{"compound": "tetragonal WSiC2", "space_group": "P-4m2", "method": "PBEsol", "mass per unit volume [g cm⁻³]": 8.361, "average nearest-neighbor distance [angstrom]": 1.941, "avg. distance from Si to its 4 NNs [angstrom]": 1.910, "avg. distance from W to its 4 NNs [angstrom]": 2.031}
{"compound": "monoclinic In2Ga3As2N3", "space_group": "C2", "method": "PBEsol", "mass per unit volume [g cm⁻³]": 6.218, "average nearest-neighbor distance [angstrom]": 2.102, "length of lattice vector a [angstrom]": 11.37, "unit cell dimension b [angstrom]": 5.195, "cell length c [angstrom]": 7.905, "angle β between the conventional lattice vectors a and c [°]": 133.8}
{"compound": "rhombohedral CsSnBr3", "space_group": "R-3m", "method": "PBEsol", "mass per unit volume [g cm⁻³]": 4.275, "average nearest-neighbor distance [angstrom]": 3.117, "avg. distance from Sn to its 6 NNs [angstrom]": 2.879}
{"compound": "monoclinic Sb2STe2", "space_group": "P2_1/m", "method": "PBE", "mass per unit volume [g cm⁻³]": 5.336, "average nearest-neighbor distance [angstrom]": 2.773, "length of lattice vector a [angstrom]": 7.310, "unit cell dimension b [angstrom]": 4.211, "cell length c [angstrom]": 10.99, "angle β between the conventional lattice vectors a and c [°]": 102.4}
{"compound": "cubic SrCaOsH6", "space_group": "F-43m", "method": "PBEsol", "mass per unit volume [g cm⁻³]": 5.395, "average nearest-neighbor distance [angstrom]": 1.918, "length of lattice vector a [angstrom]": 7.361, "avg. distance from Sr to its 12 NNs [angstrom]": 2.605, "avg. distance from Ca to its 12 NNs [angstrom]": 2.605}
{"compound": "CdGa2O4", "space_group": "R3m", "method": "PBEsol", "mass per unit volume [g cm⁻³]": 6.279, "average nearest-neighbor distance [angstrom]": 1.961, "length of lattice vector a [angstrom]": 5.958, "cell length c [angstrom]": 16.30, "avg. distance from Cd to its 4 NNs [angstrom]": 2.249, "experiment": "CdGa2O4 (spinel, Fd-3m): density 6.62 g/cm³ (X-ray density)"}
{"compound": "orthorhombic BiOI", "space_group": "Pnma", "method": "r2SCAN", "mass per unit volume [g cm⁻³]": 7.313, "average nearest-neighbor distance [angstrom]": 2.481, "length of lattice vector a [angstrom]": 7.539, "unit cell dimension b [angstrom]": 4.103, "cell length c [angstrom]": 10.33, "avg. distance from I to its 3 NNs [angstrom]": 3.394, "experiment": "BiOI (tetragonal, P4/nmm): density 7.922 g/cm³ (298 K)"}
{"compound": "orthorhombic SiS2", "space_group": "Ibam", "method": "PBE+D3(BJ)", "mass per unit volume [g cm⁻³]": 2.161, "average nearest-neighbor distance [angstrom]": 2.145, "length of lattice vector a [angstrom]": 5.386, "unit cell dimension b [angstrom]": 9.512, "cell length c [angstrom]": 5.532, "avg. distance from S to its 2 NNs [angstrom]": 2.145, "experiment": "density 2020 kg/m³ (298 K), a = 5.564 Å (structure determination, on the paper's own axes)"}
{"compound": "trigonal BaSr2Ti3O9", "space_group": "P-3m1", "method": "r2SCAN", "mass per unit volume [g cm⁻³]": 5.444, "average nearest-neighbor distance [angstrom]": 2.126, "length of lattice vector a [angstrom]": 5.570, "cell length c [angstrom]": 6.815, "avg. distance from Ba to its 12 NNs [angstrom]": 2.798, "avg. distance from Sr to its 12 NNs [angstrom]": 2.777}
{"compound": "triclinic CrWMo2O12", "space_group": "P1", "method": "PBEsol", "mass per unit volume [g cm⁻³]": 4.839, "average nearest-neighbor distance [angstrom]": 1.742, "length of lattice vector a [angstrom]": 3.928, "unit cell dimension b [angstrom]": 7.255, "cell length c [angstrom]": 7.463, "avg. distance from W to its 6 NNs [angstrom]": 1.937}
{"compound": "monoclinic InGa5P3SbAs2", "space_group": "Pm", "method": "PBEsol", "mass per unit volume [g cm⁻³]": 4.961, "average nearest-neighbor distance [angstrom]": 2.409, "length of lattice vector a [angstrom]": 6.985, "unit cell dimension b [angstrom]": 4.029, "cell length c [angstrom]": 9.849, "angle β between the conventional lattice vectors a and c [°]": 90.14}
{"compound": "hexagonal SrAg4Au", "space_group": "P-6m2", "method": "PBE", "mass per unit volume [g cm⁻³]": 8.940, "average nearest-neighbor distance [angstrom]": 2.933, "length of lattice vector a [angstrom]": 5.716, "cell length c [angstrom]": 4.700, "avg. distance from Ag to its 6 NNs [angstrom]": 2.864, "avg. distance from Au to its 6 NNs [angstrom]": 2.874}
{"compound": "monoclinic Cd3Hg2STe4", "space_group": "Cm", "method": "PBEsol", "mass per unit volume [g cm⁻³]": 6.579, "average nearest-neighbor distance [angstrom]": 2.699, "length of lattice vector a [angstrom]": 23.48, "unit cell dimension b [angstrom]": 4.518, "cell length c [angstrom]": 6.330, "angle β between the conventional lattice vectors a and c [°]": 105.6}
{"compound": "Cu2ZnSnSeS3", "space_group": "P1", "method": "PBEsol", "mass per unit volume [g cm⁻³]": 4.984, "average nearest-neighbor distance [angstrom]": 2.319, "length of lattice vector a [angstrom]": 5.448, "unit cell dimension b [angstrom]": 5.453, "cell length c [angstrom]": 6.674, "avg. distance from S to its 4 NNs [angstrom]": 2.334}
{"compound": "BaSrHfTiO6", "space_group": "Pmmm", "method": "PBE", "mass per unit volume [g cm⁻³]": 6.713, "average nearest-neighbor distance [angstrom]": 2.179, "length of lattice vector a [angstrom]": 4.094, "unit cell dimension b [angstrom]": 5.750, "cell length c [angstrom]": 5.751, "avg. distance from Hf to its 6 NNs [angstrom]": 2.073}
{"compound": "TaNbSe8", "space_group": "P422", "method": "PBE", "mass per unit volume [g cm⁻³]": 6.455, "average nearest-neighbor distance [angstrom]": 2.601, "length of lattice vector a [angstrom]": 5.997, "cell length c [angstrom]": 6.479, "avg. distance from Ta to its 8 NNs [angstrom]": 2.691, "avg. distance from Nb to its 8 NNs [angstrom]": 2.695}
{"compound": "monoclinic Cd2AsPTe6", "space_group": "Cm", "method": "PBE+D3(BJ)", "mass per unit volume [g cm⁻³]": 5.972, "average nearest-neighbor distance [angstrom]": 2.590, "length of lattice vector a [angstrom]": 7.017, "unit cell dimension b [angstrom]": 12.16, "cell length c [angstrom]": 7.496, "angle β between the conventional lattice vectors a and c [°]": 107.5}
{"compound": "hexagonal diamond Sn", "method": "PBE", "mass per unit volume [g cm⁻³]": 5.363, "average nearest-neighbor distance [angstrom]": 2.876, "length of lattice vector a [angstrom]": 4.692, "cell length c [angstrom]": 7.712, "avg. distance from Sn to its 4 NNs [angstrom]": 2.880, "experiment": "Sn (white tin, I41/amd): density 7.3 g/cm³ (293 K)"}
{"compound": "monoclinic Al2Ga2PBi2Sb", "space_group": "C2", "method": "PBEsol", "mass per unit volume [g cm⁻³]": 5.716, "average nearest-neighbor distance [angstrom]": 2.513, "length of lattice vector a [angstrom]": 13.56, "unit cell dimension b [angstrom]": 6.051, "cell length c [angstrom]": 6.046, "angle β between the conventional lattice vectors a and c [°]": 116.5}
{"compound": "monoclinic In3GaS4", "space_group": "Pm", "method": "PBE+D3(BJ)", "mass per unit volume [g cm⁻³]": 4.515, "average nearest-neighbor distance [angstrom]": 2.456, "length of lattice vector a [angstrom]": 6.602, "unit cell dimension b [angstrom]": 3.800, "cell length c [angstrom]": 8.249, "angle β between the conventional lattice vectors a and c [°]": 105.4}
{"compound": "monoclinic Ga2LuScO6", "space_group": "Cm", "method": "PBEsol", "mass per unit volume [g cm⁻³]": 6.445, "average nearest-neighbor distance [angstrom]": 1.952, "length of lattice vector a [angstrom]": 12.23, "unit cell dimension b [angstrom]": 3.135, "cell length c [angstrom]": 6.431, "angle β between the conventional lattice vectors a and c [°]": 107.9}
{"compound": "monoclinic TaNbMo2As8", "space_group": "Cm", "method": "r2SCAN", "mass per unit volume [g cm⁻³]": 8.392, "average nearest-neighbor distance [angstrom]": 2.578, "length of lattice vector a [angstrom]": 13.64, "unit cell dimension b [angstrom]": 3.374, "cell length c [angstrom]": 9.222, "angle β between the conventional lattice vectors a and c [°]": 96.64}
{"compound": "rhombohedral KNaTaNbO6", "space_group": "R3m", "method": "PBEsol", "mass per unit volume [g cm⁻³]": 5.726, "average nearest-neighbor distance [angstrom]": 2.072, "length of lattice vector a [angstrom]": 5.610, "cell length c [angstrom]": 13.79, "avg. distance from K to its 12 NNs [angstrom]": 2.809, "avg. distance from Na to its 12 NNs [angstrom]": 2.814}
{"compound": "triclinic In2Al3GaN6", "space_group": "P1", "method": "PBEsol", "mass per unit volume [g cm⁻³]": 5.331, "average nearest-neighbor distance [angstrom]": 1.941, "length of lattice vector a [angstrom]": 5.242, "unit cell dimension b [angstrom]": 5.636, "cell length c [angstrom]": 5.646, "avg. distance from Al to its 4 NNs [angstrom]": 1.897}